Simulation summary

According to GGA-PBEsol, rock-salt TiN (Fm-3m) (+1.2% uniaxial strain along [001]) has a density ρ of 5.486 g cm⁻³, a mean nearest-neighbor separation of 2.098 Å, a smallest first-neighbour distance of titanium of 2.098 Å, a first-shell Ti bond distance (max.) of 2.127 Å and an average strain perpendicular to the loading direction of -0.174 %. Experimentally, unstrained TiN (cubic (fcc), Fm-3m) has a density of 5.4 g/cm³.
At the GGA-PBEsol level, rock-salt BaTe (Fm-3m) (-1% biaxial strain in the (001) plane) shows a density ρ of 5.342 g cm⁻³, a mean nearest-neighbor separation of 3.439 Å, a smallest first-neighbour distance of barium of 3.439 Å, a first-shell Ba bond distance (max.) of 3.482 Å and a strain along the (001) plane normal of 0.221 %. Experiment gives unstrained BaTe (Fm-3m) a density of 5.13 g/cm³ (298 K).
According to GGA-PBEsol, cubic ordered Cs$_{0.25}$Na$_{0.75}$I (Pm$\bar{3}$m, no. 221) has a density ρ of 3.584 g cm⁻³, a mean nearest-neighbor separation of 3.451 Å, a unit-cell parameter a of 6.901 Å, a mean Na–neighbor distance (6 nearest neighbors) of 3.451 Å and a mean Cs–neighbor distance (6 nearest neighbors) of 3.451 Å.
At the GGA-PBEsol level, rhombohedral strontium disilicide (SrSi$_{2}$) (R$\bar{3}$m, no. 166) shows a density ρ of 3.282 g cm⁻³, a mean nearest-neighbor separation of 2.696 Å, a unit-cell parameter a of 3.891 Å, a lattice parameter c of 16.65 Å and a mean distance d$_{avg}$ of the 8 nearest atoms from the Sr site of 3.225 Å. When SrSi2 (phase not stated) is measured, the density is 3.35 g/cm³ (cubic).
At the GGA-PBEsol level, w-BN (P63mc) shows a density ρ of 3.503 g cm⁻³, a mean nearest-neighbor separation of 1.560 Å, a unit-cell parameter a of 2.542 Å, a lattice parameter c of 4.205 Å and a mean distance d$_{avg}$ of the 4 nearest atoms from the B site of 1.563 Å. When it is measured, the density is 3.48 g/cm³ (wurtzite, 300 K) and a = 2.55, c = 4.213 Å (w-BN, 298 K, X-ray structural analysis).
According to GGA-PBEsol, D022 niobium trialuminide has a density ρ of 4.611 g cm⁻³, a mean nearest-neighbor separation of 2.703 Å and a mean Nb–neighbor distance (12 nearest neighbors) of 2.815 Å. As measured, NbAl3 (DO22, I4/mmm) has a density of 4.5 g/cm³ (approximate).
According to GGA-PBEsol, trigonal MgZn$_{2}$S$_{2}$Te (P3m1, no. 156) has a density ρ of 4.144 g cm⁻³, a mean nearest-neighbor separation of 2.412 Å, a unit-cell parameter a of 4.038 Å, a lattice parameter c of 9.840 Å and a mean distance d$_{avg}$ of the 4 nearest atoms from the Mg site of 2.450 Å.
According to GGA-PBEsol, A15 Mo$_{3}$Ir has a density ρ of 13.22 g cm⁻³, a mean nearest-neighbor separation of 2.543 Å, a unit-cell parameter a of 4.940 Å and a mean distance d$_{avg}$ of the 14 nearest atoms from the Mo site of 2.870 Å. Measurements on it find a = 4.959 Å (A15).
According to GGA-PBEsol, L12 Pt3In (Pm-3m) has a density ρ of 18.26 g cm⁻³, a mean nearest-neighbor separation of 2.823 Å, a unit-cell parameter a of 3.993 Å and a mean distance d$_{avg}$ of the 12 nearest atoms from the In site of 2.823 Å. In experiments on it, the density is 18.33 g/cm³ (yixunite, given as specific gravity) and a = 3.99 Å (Cu3Au type).
According to GGA-PBEsol, minrecordite (CaZnC$_{2}$O$_{6}$) has a density ρ of 3.505 g cm⁻³, a mean nearest-neighbor separation of 1.481 Å, a unit-cell parameter a of 4.821 Å, a lattice parameter c of 15.92 Å, a mean Ca–neighbor distance (6 nearest neighbors) of 2.354 Å and a mean Zn–neighbor distance (6 nearest neighbors) of 2.100 Å. Experiment gives it a density of 3.44 g/cm³ (minrecordite) and a = 4.818, c = 16.029 Å (minrecordite).
At the GGA-PBEsol level, KF (Fm-3m) shows a density ρ of 2.579 g cm⁻³, a mean nearest-neighbor separation of 2.655 Å, a unit-cell parameter a of 5.309 Å and a mean distance d$_{avg}$ of the 6 nearest atoms from the F site of 2.655 Å. As measured, it has a density of 2.48 g/cm³ (cubic, 298 K) and a = 5.33 Å (sodium chloride structure, 298 K).
According to GGA-PBEsol, 3C-silicon carbide (F$\bar{4}$3m, no. 216) (uniaxial [110] strain of -2%) has a density ρ of 3.248 g cm⁻³, a mean nearest-neighbor separation of 1.875 Å, a smallest first-neighbour distance of silicon of 1.875 Å, a first-shell Si bond distance (max.) of 1.888 Å and an average strain perpendicular to the loading direction of 0.313 %. Experimentally, unstrained SiC (β, F-43m) has a density of 3.15 g/cm³ (single crystal, whisker).
According to r²SCAN, orthorhombic MoAg$_{2}$ (Immm, no. 71) has a density ρ of 10.37 g cm⁻³, a mean nearest-neighbor separation of 2.673 Å, a unit-cell parameter a of 2.673 Å, a unit-cell edge length b of 4.353 Å, a lattice parameter c of 8.582 Å and a mean distance d$_{avg}$ of the 12 nearest atoms from the Ag site of 2.875 Å.
At the GGA-PBEsol level, Nowotny–Juza lithium zinc arsenide shows a density ρ of 4.805 g cm⁻³, a mean nearest-neighbor separation of 2.547 Å, a unit-cell parameter a of 5.882 Å and a mean As–neighbor distance (8 nearest neighbors) of 2.547 Å. Experimentally, it has a density of 4.58 g/cm³ (zincblende) and a = 5.91 Å (C1).
At the GGA-PBEsol level, trigonal BAl$_{2}$P$_{2}$As (P3m1, no. 156) shows a density ρ of 3.062 g cm⁻³, a mean nearest-neighbor separation of 2.184 Å, a unit-cell parameter a of 3.698 Å, a lattice parameter c of 9.234 Å and a mean distance d$_{avg}$ of the 4 nearest atoms from the B site of 2.167 Å.
At the GGA-PBEsol level, orthorhombic ZrScNi$_{4}$Si$_{4}$ (Cmmm, no. 65) shows a density ρ of 5.956 g cm⁻³, a mean nearest-neighbor separation of 2.377 Å, a unit-cell parameter a of 5.293 Å, a unit-cell edge length b of 9.607 Å, a lattice parameter c of 5.299 Å and a mean Sc–neighbor distance (16 nearest neighbors) of 2.968 Å.
According to GGA-PBEsol, cubic KBa (Pm$\bar{3}$m, no. 221) has a density ρ of 2.251 g cm⁻³, a mean nearest-neighbor separation of 4.389 Å, a mean K–neighbor distance (8 nearest neighbors) of 4.389 Å and a mean Ba–neighbor distance (8 nearest neighbors) of 4.389 Å.
At the GGA-PBEsol level, cubic IrSn$_{2}$ (Fm$\bar{3}$m, no. 225) shows a density ρ of 11.15 g cm⁻³, a mean nearest-neighbor separation of 2.749 Å, a unit-cell parameter a of 6.349 Å and a mean distance d$_{avg}$ of the 8 nearest atoms from the Ir site of 2.749 Å. In the lab, IrSn2 (Fm-3m) shows a = 6.338 Å (fluorite type).
According to GGA-PBEsol, rhombohedral RuNi (R$\bar{3}$m, no. 166) has a density ρ of 11.02 g cm⁻³, a mean nearest-neighbor separation of 2.557 Å, a unit-cell parameter a of 2.587 Å, a lattice parameter c of 12.45 Å and a mean distance d$_{avg}$ of the 12 nearest atoms from the Ni site of 2.572 Å.
At the GGA-PBEsol level, rhombohedral RbLuS$_{2}$ (R$\bar{3}$m, no. 166) shows a density ρ of 5.321 g cm⁻³, a mean nearest-neighbor separation of 2.832 Å, a unit-cell parameter a of 3.936 Å, a lattice parameter c of 22.65 Å and a mean distance d$_{avg}$ of the 6 nearest atoms from the Lu site of 2.691 Å. Experimentally, it has a = 3.973, c = 22.818 Å (diffraction).
At the GGA-PBEsol level, cubic MgAg$_{2}$Al (Fm$\bar{3}$m, no. 225) shows a density ρ of 6.693 g cm⁻³, a mean nearest-neighbor separation of 2.781 Å, a unit-cell parameter a of 6.423 Å and a mean distance d$_{avg}$ of the 8 nearest atoms from the Mg site of 2.781 Å.
According to GGA-PBEsol, rock-salt cadmium telluride has a density ρ of 7.355 g cm⁻³, a mean nearest-neighbor separation of 3.003 Å, a unit-cell parameter a of 6.007 Å and a minimum Cd–neighbor distance d$_{min}$ of 3.003 Å. Measurements on CdTe (F-43m) find a density of 5.849 g/cm³.
At the r²SCAN level, tetragonal MoRuN (P4/nmm, no. 129) shows a density ρ of 10.22 g cm⁻³, a mean nearest-neighbor separation of 2.258 Å, a unit-cell parameter a of 2.834 Å, a lattice parameter c of 8.538 Å and a mean distance d$_{avg}$ of the 5 nearest atoms from the Mo site of 2.126 Å.
At the GGA-PBEsol level, cubic boron phosphide ((001) in-plane biaxial strain of -1.5%) shows a density ρ of 3.075 g cm⁻³, a mean nearest-neighbor separation of 1.943 Å, a smallest first-neighbour distance of phosphorus of 1.943 Å, a first-shell P bond distance (max.) of 1.943 Å and a strain along the (001) plane normal of 0.700 %. As measured, unstrained BP (sphalerite, F-43m) has a density of 2.97 g/cm³ (theoretical (X-ray) density).